DFT results

monoclinic ordered Mg0.25Zn0.75Sb in Pc, monoclinic by r2SCAN+rVV10 -> shear modulus G 28 GPa, modulus of elasticity 72 GPa
trigonal CuSe in P-3m1, trigonal by DFT-r2SCAN -> atomic volume 19.7 Å³ per atom; vs experiment: CuSe (P63/mmc): volume = 19.31 Å³/atom (diffraction)
tetragonal NaBa4Al2B8O18Cl3 in P42nm, tetragonal by DFT-r2SCAN -> ε_s 7.8
beta-NiNb2O6 by r2SCAN+U -> ΔH_f -2.63 eV/atom